Simulation summary

Calculations on KRhAu$_{3}$C$_{6}$N$_{6}$ [P312, No. 149] with DFT-LDA yield a net moment of 0.1 μB per atom.

Calculations on VMnFe$_{4}$ [F$\bar{4}$3m, No. 216] (fixed VMoFe$_{4}$ cell) with WC (remark: doubtful) yield a net moment of 1.7 μB per atom.

Calculations on TiMnPtIn [F$\bar{4}$3m, No. 216] with hybrid DFT (HSE06) (remark: doubtful) yield a net moment of 0.8 μB per atom.

With TASK, we obtain for Hf$_{3}$VO$_{8}$ [R$\bar{3}$m, No. 166] a net moment of 0.1 μB per atom.

With DFT (PBEsol), we obtain for LiMnAs [P4/nmm, No. 129] (remark: not the ground state) a net moment of 0.5 μB per atom.

With DFT (r2SCAN), we obtain for Co$_{7}$Al [Fm$\bar{3}$m, No. 225] (+2.25% equibiaxial strain in (001), other strain components zero) a net moment of 1.5 μB per atom.

Calculations on TiCuAgF8 [P3m1] (at 16 GPa) with DFT (r2SCAN) (remark: doubtful) yield a net moment of 0.1 μB per atom.

Calculations on PbMoF$_{6}$ [Fm$\bar{3}$m, No. 225] with DFT (r2SCAN) yield a net moment of 0.2 μB per atom.

Calculations on GeMn2F6 [P-31m] with HLE17 yield a net moment of 1.1 μB per atom.

Calculations on FeCoNi$_{6}$ [Cmcm, No. 63] (-0.5% (010) biaxial strain) with hybrid DFT (HSE06) yield a net moment of 1.2 μB per atom.

Calculations on MnFeSe2 [P-4m2] with HSE06+D3(BJ) yield a net moment of 1.7 μB per atom.

Calculations on IrCo6Ni5 [Cmmm] (+4.5% uniaxial strain along [001]) with hybrid DFT (HSE06) yield a net moment of 1.4 μB per atom.

Calculations on Fe3Pd8 [C2/m] with PBEsol+SOC yield a net moment of 1.1 μB per atom.

With rMS-RPBEl, we obtain for SrVNiAs$_{2}$ [I$\bar{4}$m2, No. 119] a net moment of 0.2 μB per atom.

Calculations on inverse Heusler Mn$_{2}$CoSi [F$\bar{4}$3m, No. 216] with DFT (r2SCAN) (remark: doubtful) yield a net moment of 0.8 μB per atom.

With DFT (PBEsol), we obtain for GdCoAl4 [Cmcm] a net moment of 1.2 μB per atom.

With DFT (PBEsol), we obtain for Mn$_{3}$Co$_{2}$Ni$_{7}$ [Pmmm, No. 47] (under 12 GPa) a net moment of 1.0 μB per atom.

With DFT-LDA, we obtain for MnTiVS$_{4}$ [Cm, No. 8] a net moment of 0.3 μB per atom.

Calculations on ZrMnO$_{4}$ [P2$_{1}$/c, No. 14] (under 6 GPa) with DFT (r2SCAN) yield a net moment of 0.0 μB per atom.

Calculations on double perovskite barium nickel tungstate with DFT (PBEsol) yield a net moment of 0.2 μB per atom.

With DFT (r2SCAN), we obtain for tetrataenite (NiFe) (+1.12% [100]/[001] shear strain) a net moment of 1.8 μB per atom. When unstrained Fe0.5Ni0.5 (alloy, Fm-3m) is measured, the saturation moment per atom is 1.69 μB (experimental value quoted from Swartzendruber et al.).

Calculations on Ti$_{4}$FeAl$_{2}$O [P$\bar{3}$m1, No. 164] with PBEsol+SOC yield a net moment of 0.0 μB per atom.

Calculations on VSb3Se8 [R-3m] with r2SCAN+rVV10 yield a net moment of 0.2 μB per atom.

Calculations on Be5Fe [F-43m] with DFT (r2SCAN) yield a net moment of 0.3 μB per atom.

With hybrid DFT (HSE06), we obtain for Sc$_{4}$Mn$_{2}$Fe$_{2}$Si$_{3}$Ge [Pm, No. 6] (-3% (010) biaxial strain) a net moment of 1.1 μB per atom.

With HSE12s, we obtain for Pu3Ge [P4mm] a net moment of 0.0 μB per atom.

Calculations on Ni$_{5}$Cu [P$\bar{6}$m2, No. 187] (+0.75% (0001) biaxial strain) with DFT (r2SCAN) yield a net moment of 0.6 μB per atom.

With TPSS, we obtain for Co$_{3}$Ni [P$\bar{6}$m2, No. 187] (under 4 GPa) a net moment of 1.4 μB per atom.

With hybrid DFT (HSE06), we obtain for UCu$_{2}$Si$_{2}$ [P4/nmm, No. 129] a net moment of 0.4 μB per atom. Experiment gives UCu2Si2 (I4/mmm) a saturation moment per atom of 0.31 μB (single crystal, 4.2 K, magnetisation).

With hybrid DFT (HSE06), we obtain for MnHgBr$_{2}$ [C2/m, No. 12] a net moment of 0.0 μB per atom.

With DFT (PBEsol), we obtain for Sr$_{2}$RuAlO$_{6}$ [Fm$\bar{3}$m, No. 225] (+2% (001) biaxial strain) (remark: not the ground state) a net moment of 0.3 μB per atom.

Calculations on Sr$_{2}$Fe$_{2}$BiSbN [Cm, No. 8] (fixed Sr$_{2}$Fe$_{2}$BiAsN cell) with DFT (PBEsol) yield a net moment of 0.0 μB per atom.